Calculated properties

Crystal, Space group, Method, Result, observed
zinc-blende BP, -, r2SCAN+D3(BJ), volume 11.5 Å³/atom, volume = 11.68 Å³/atom (diffraction)
WSTe, R3m, HSE06@PBE, calculated smallest direct gap 2.175 eV, -
TiF3, Pm-3m, PBEsol, density of states within about 0.4 eV of the Fermi level 0.562 states/eV per atom; spin polarisation near the Fermi level 87.82 %; largest spin moment on one atom 0.913 μB, -
Mg2PtGa, F-43m, LDA, formation energy -0.51 eV/atom, -